DFT results

When tetragonal LaLuP2 (No. 123) is calculated with HSE12s (remark: without LO-TO splitting), the highest zone-center phonon frequency is 294 cm-1.
We ran DFT-r2SCAN on trigonal CaCd2Sb2 (No. 164) (at 8 gigapascals) and found that its change in volume is -12.62 %.
When Sc2ZrN2 (R-3m) is calculated with HSE06+D3(BJ), the calculated band gap is 0.0 eV.
When InSnSb (F-43m) is calculated with DFT-r2SCAN, the density is 6.089 g/cm³, the mean distance to the nearest neighbour is 3.157 Å, the lattice constant a is 7.291 Å and the mean distance from the Sb site to its 4 nearest neighbours is 3.157 Å.
We ran DFT-PBEsol on tetragonal potassium metagallate (KGaO2) (No. 122) and found that its volume is 15 Å³/atom. In experiments on KGaO2 (Pbca), the volume is 15.07 Å³/atom (diffraction).
When tetragonal MgNiO2 (No. 123) is calculated with DFT (LDA) (remark: doubtful), the formation energy is -1.9 eV/atom.
When Nb6V (C2/m) is calculated with DFT-r2SCAN, the density is 8.302 g/cm³, the mean distance to the nearest neighbour is 2.786 Å, the lattice constant a is 10.29 Å, the lattice constant b is 3.263 Å, the lattice constant c is 7.331 Å and the β of the conventional cell is 98.74 °.
When orthorhombic AlMg4 (No. 71) is calculated with EAM (force field) (remark: without LO-TO splitting), the highest zone-center phonon frequency is 268 cm-1.
We ran PET-OMat-S (machine-learned potential) on MnCo2Sn (Fm-3m) (+2.25% shear strain between [110] and [001]) and found that its lowest optical phonon at the zone centre (negative if imaginary) is 198.3 cm⁻¹.
We ran DFT-HSE06 on rhombohedral PtSi2Zr (No. 166) and found that its formation energy is -0.8 eV/atom.
When L10 PtV (+4.5% biaxial strain parallel to (100)) is calculated with PET-OMat-S (machine-learned potential), the volume is 15 Å³/atom. In experiments on unstrained PtV (P4/mmm), the volume is 14.08 Å³/atom (diffraction).
We ran DFT-r2SCAN on tetragonal HfMoZr (No. 107) (at the lattice parameters of ZrNbMo) and found that its resistivity times mean free path, ρλ (in the basal plane) is 5.647 10⁻¹⁶ Ω m² and its resistivity times mean free path, ρλ (along c) is 10.96 10⁻¹⁶ Ω m².
We ran DFT-HSE06 on tetragonal Ag2BGaO4 (No. 82) and found that its calculated band gap is 2.1 eV.
We ran DFT-PBEsol on CaSc2TiO6 (R3) and found that its volume is 12 Å³/atom.
When rhombohedral S2Sb2Se (No. 166) (at 2 gigapascals) is calculated with rev-vdW-DF2 (remark: without LO-TO splitting), the highest zone-center phonon frequency is 279 cm-1.
When tetragonal Ru3V2Zn (No. 123) (-0.8% [001] uniaxial strain) is calculated with DFT-r2SCAN, the volume is 13 Å³/atom.
We ran optPBE-vdW on Ti2NbGe2Si4 (C222) and found that its volume is 15 Å³/atom.
We ran DFT-HSE06 on Sn5SSe3Te (R3m) (on the lattice of Pb5SSe3Te) and found that its calculated band gap is 0.3 eV.
When monoclinic In2N5Sc2Y (No. 12) is calculated with GAM (remark: doubtful: it includes the strain energy of another functional's geometry), the formation energy is -0.4 eV/atom.
We ran DFT-PBEsol on Sc4PAsBi2 (P2/m) (at 1.5 GPa) and found that its density of states within about 0.2 eV of the Fermi level is 0.385 states/eV per atom.
When Cd3Al2Te6 (R3) (on the lattice of Zn3Al2Te6) is calculated with r²SCAN+D4, the calculated band gap is 2.0 eV.
When rhombohedral platinum diselenide (PtSe2) (No. 166) (at 1 gigapascals) is calculated with HSE06+D3(BJ), the lowest optical phonon at the zone centre (negative if imaginary) is 193.1 cm⁻¹.
We ran MS0 on tetragonal BaNi2O7Si2 (No. 139) (remark: not the ground state; doubtful: it includes the strain energy of another functional's geometry) and found that its formation energy is -2.1 eV/atom.
We ran MACE-MPA-0 (machine-learned potential) on Cu3Ni4Ge2 (P-3m1) (remark: without LO-TO splitting) and found that its highest zone-center phonon frequency is 225 cm-1.
We ran DFT-r2SCAN on tetragonal GeMn2Pt (No. 123) (-3.6% [100] uniaxial strain) and found that its lowest optical phonon at the zone centre (negative if imaginary) is 99.17 cm⁻¹.
We ran optB88-vdW on trigonal HfPtS4 (No. 164) (+1% biaxial strain parallel to (0001)) (remark: without LO-TO splitting) and found that its highest zone-center phonon frequency is 328 cm-1.
We ran evGW0@PBEsol on hexagonal MgSe3Zn2 (No. 186) and found that its calculated smallest direct gap is 2.872 eV.
When Ba2PdCu (Amm2) is calculated with DFT-r2SCAN, the bulk modulus is 24 GPa.
When orthorhombic In2N4ScY (No. 25) is calculated with DFT-r2SCAN, the formation energy is -1.0 eV/atom.
We ran DFT-PBEsol on rhombohedral CaIn2O6Sn (No. 146) and found that its static dielectric constant is 12.
When TaCu2In (Fm-3m) (on the lattice of TaOs2In) is calculated with MACE-MPA-0 (machine-learned potential) (remark: without LO-TO splitting), the highest zone-center phonon frequency is 158 cm-1.
When cubic RhRuScZr (No. 216) is calculated with DFT-r2SCAN, the density of states within about 0.2 eV of the Fermi level is 0.334 states/eV per atom, the Drude plasma energy (mean over directions) is 3.780 eV and the resistivity times mean free path, ρλ (mean over directions) is 19.66 10⁻¹⁶ Ω m².